Simulation summary

When NaLiCO<sub>3</sub> (P-62m, hexagonal) is calculated with DFT-r2SCAN, the mass density is 2.26 g/cm^3, the decomposition energy (negative if stable) is 13 meV/atom and the crystal binding energy relative to isolated atoms is 5.07 eV/atom.
We ran DFT-r2SCAN on Ca<sub>2</sub>Mn<sub>3</sub>Sb<sub>2</sub>O<sub>12</sub> (R3, rhombohedral) (remark: the magnetic order is undecided) and found that its total magnetic moment per atom is 0.05 Bohr magnetons per atom.
We ran DFT-r2SCAN on silver lanthanum lutetium sulfide (Ag<sub>2</sub>LaLuS<sub>4</sub>) (P-1, triclinic) and found that its G-modulus is 22 GPa and its E-modulus is 59 GPa.
When nickel oxide (NiO<sub>2</sub>) (Pnnm, orthorhombic) (NSP calculation) is calculated with r2SCAN+rVV10, the mass density is 5.94 g/cm^3, the crystal binding energy relative to isolated atoms is 4.39 eV/atom and the DOS at E<sub>F</sub> is 0.199 per eV per atom.
When tantalum nickel silicide (Ta<sub>3</sub>Ni<sub>6</sub>Si<sub>2</sub>) (Im-3m, cubic) is calculated with DFT-r2SCAN, the volume is 12.4 Å3/atom.
We ran DFT-r2SCAN on BaPt(CN)4 (Immm) and found that its mass density is 2.83 g/cm^3, its decomposition energy (negative if stable) is 136 meV/atom and its crystal binding energy relative to isolated atoms is 5.98 eV/atom.
When Na<sub>3</sub>SbS<sub>3</sub> (R3m, rhombohedral) is calculated with DFT-PBE, the G-modulus is 6 GPa and the E-modulus is 17 GPa.
We ran r2SCAN+rVV10 on ThCl<sub>2</sub>F<sub>2</sub> (C2/m, monoclinic) and found that its decomposition energy (negative if stable) is 30 meV/atom.
When samarium zinc arsenide (Sm<sub>2</sub>Zn<sub>5</sub>As<sub>6</sub>) (P3m1, trigonal) is calculated with DFT-r2SCAN (remark: 4f moments left out), the total magnetic moment per atom is 0.00 Bohr magnetons per atom.
We ran r2SCAN+rVV10 on Na2Ba2OTe2 (I4/mmm) and found that its E<sub>f</sub> is -1.89 eV/atom.
We ran DFT-r2SCAN on ZrIr<sub>2</sub>Cu intermetallic (Pmmn, orthorhombic) and found that its total magnetic moment per atom is 0.00 Bohr magnetons per atom.
When MnFe2SiN4 (P2221) is calculated with DFT-r2SCAN, the total magnetic moment per atom is 0.00 Bohr magnetons per atom.
We ran r2SCAN+rVV10 on manganese iron chloride (MnFe<sub>2</sub>Cl<sub>7</sub>) (P1, triclinic) and found that its mass density is 3.26 g/cm^3, its decomposition energy (negative if stable) is -4 meV/atom, its crystal binding energy relative to isolated atoms is 3.56 eV/atom and its DOS at E<sub>F</sub> is 0.46 per eV per atom.
When monoclinic AgF8W (Pm, No. 6) is calculated with r2SCAN+U, the mass density is 5.04 g/cm^3 and the decomposition energy (negative if stable) is 106 meV/atom.
When lutetium osmium silicide (LuOs<sub>2</sub>Si<sub>2</sub>) (I4/mmm, tetragonal) is calculated with DFT-PBEsol, the total magnetic moment per atom is 0.00 Bohr magnetons per atom.
When sodium manganese bromide (NaMn<sub>2</sub>Br<sub>6</sub>) (C2, monoclinic) is calculated with DFT-r2SCAN, the calculated band gap is 0.00 eV.
When tin selenide (SnSe) (R3m, rhombohedral) is calculated with DFT-r2SCAN, the optical dielectric constant calculated with r2SCAN is 45.33. When SnSe (Pnma) is measured, the electronic permittivity is 18 (single crystal, along b, 295 K, far-infrared reflectance).
When GdCdAl<sub>3</sub> intermetallic (I4mm, tetragonal) is calculated with DFT-r2SCAN, the total magnetic moment per atom is 0.00 Bohr magnetons per atom.
When lithium tungsten fluoride (LiWF<sub>4</sub>) (P2/c, monoclinic) is calculated with r2SCAN+U, the total magnetic moment per atom is 0.00 Bohr magnetons per atom.
We ran DFT-HSE06 on potassium copper telluride (KCuTe) (P6<sub>3</sub>/mmc, hexagonal) and found that its total magnetic moment per atom is 0.00 Bohr magnetons per atom.
When ordered Mg<sub>0.75</sub>Zn<sub>0.25</sub>O (C2/m, monoclinic) is calculated with r2SCANh, the E<sub>f</sub> is -2.64 eV/atom.
We ran DFT-r2SCAN on sodium actinium rhenium oxide (NaAcRe<sub>2</sub>O<sub>6</sub>) (Pmn2<sub>1</sub>, orthorhombic) and found that its mass density is 9.63 g/cm^3, its decomposition energy (negative if stable) is 108 meV/atom and its crystal binding energy relative to isolated atoms is 5.86 eV/atom.
We ran DFT-r2SCAN on Mg<sub>3</sub>Zr<sub>5</sub>Cu<sub>2</sub>Cd<sub>2</sub> intermetallic (F-43m, cubic) (NSP calculation) and found that its E<sub>f</sub> is -0.07 eV/atom.
When lead thorium oxide (PbThO<sub>3</sub>) (P2<sub>1</sub>/m, monoclinic) is calculated with DFT-r2SCAN, the mass density is 9.25 g/cm^3, the decomposition energy (negative if stable) is 78 meV/atom and the crystal binding energy relative to isolated atoms is 6.39 eV/atom.